{"formula": "(010) Sc2TiSiO7 surface", "sg": "Cm", "case": "8.7 Å thin film", "xc": "rigid-ion Morse (force field)", "E_surf [J/m2]": 1.52}
{"formula": "GeSc2Te4", "sg": "I-4m2", "xc": "PBEsol", "atomic volume [Å^3/atom]": 27.9}
{"formula": "(010) GaAl2P3 surface", "sg": "Imm2", "case": "11.6 Å thin film", "xc": "HSE06@PBE", "ionisation energy [eV]": 6.02}
{"formula": "(110) bcc iron surface", "case": "11.9 Å thin film", "xc": "RPBE", "remark": "doubtful: it includes the strain energy of another functional's geometry", "E_surf [J/m2]": 2.18, "experiment": "Fe (δ, Im-3m): mean surface energy = 2.22 J/m² (high temperature, near melting point)"}
{"formula": "(010) Cd2Zn2Se3Te surface", "sg": "Cm", "case": "4.2 Å thin film", "xc": "PBEsol", "EA [eV]": 3.44}
{"formula": "Ta2O5", "sg": "C2/m", "xc": "PBEsol", "calculated minimum vertical band gap [eV]": 1.928, "experiment": "Ta2O5 (Amm2): band gap = 4.0 eV (powder, diffuse reflectance)"}
{"formula": "(001) rock-salt scandium nitride surface", "sg": "Fm-3m", "case": "9.0 Å thin film", "xc": "r²SCAN", "EA [eV]": 3.25}
{"formula": "(11-20) wurtzite aluminum arsenide surface", "case": "4.0 Å thin film", "xc": "PBEsol", "E_surf [J/m2]": 0.66}
{"formula": "Sn6Ge3PbSi2", "sg": "C2", "xc": "GFN1-xTB (tight binding)", "G_Hill [GPa]": 19.12, "Young's modulus E in the Hill approximation [GPa]": 51.13, "highest zone-center phonon frequency of the computed cell [1/cm]": 340.4}
{"formula": "Mg5HgSTeSe4", "sg": "Cm", "xc": "PBE", "effective mass of electrons [m0]": 0.17}
{"formula": "Heusler Co2MnGa", "sg": "Fm-3m", "case": "(110) surface, 6.1 Å film", "xc": "PET-OMat-S (machine-learned potential)", "E_surf [J/m2]": 2.13}
{"formula": "2H-MoTe2", "sg": "P63/mmc", "case": "sheet, 1 layer", "xc": "LDA", "EA [eV]": 4.02, "experiment": "MoTe2 (P63/mmc): electron affinity = 4.14 eV (film, 5.6 nm, UPS valence edge combined with the Tauc gap)"}
{"formula": "SnGe4", "sg": "Cm", "case": "antimony at the tin position (site 2 of 2), 1 in every 6 substituted", "xc": "LDA", "substitution energy E_sub [eV]": 0.64}
{"formula": "GaNbO4", "sg": "Cmmm", "xc": "HSE06@PBE", "calculated band gap [eV]": 3.52}
{"formula": "Nb2CN", "sg": "Imm2", "case": "chlorine at the nitrogen position, 1 in every 8 substituted", "xc": "r²SCAN", "lattice parameter a [Å]": 3.028, "unit cell dimension b [Å]": 5.793, "unit cell dimension c [Å]": 5.235, "average distance from the dopant site to its 6 nearest neighbors [Å]": 2.399, "relative change in mean atomic volume [%]": 2.666}
{"formula": "Nb2VSn", "sg": "Ama2", "case": "(010) surface, 11.0 Å film", "xc": "PBE", "electronic DOS in a window of about ±0.2 eV centered on the Fermi energy [states/eV per atom]": 1.154}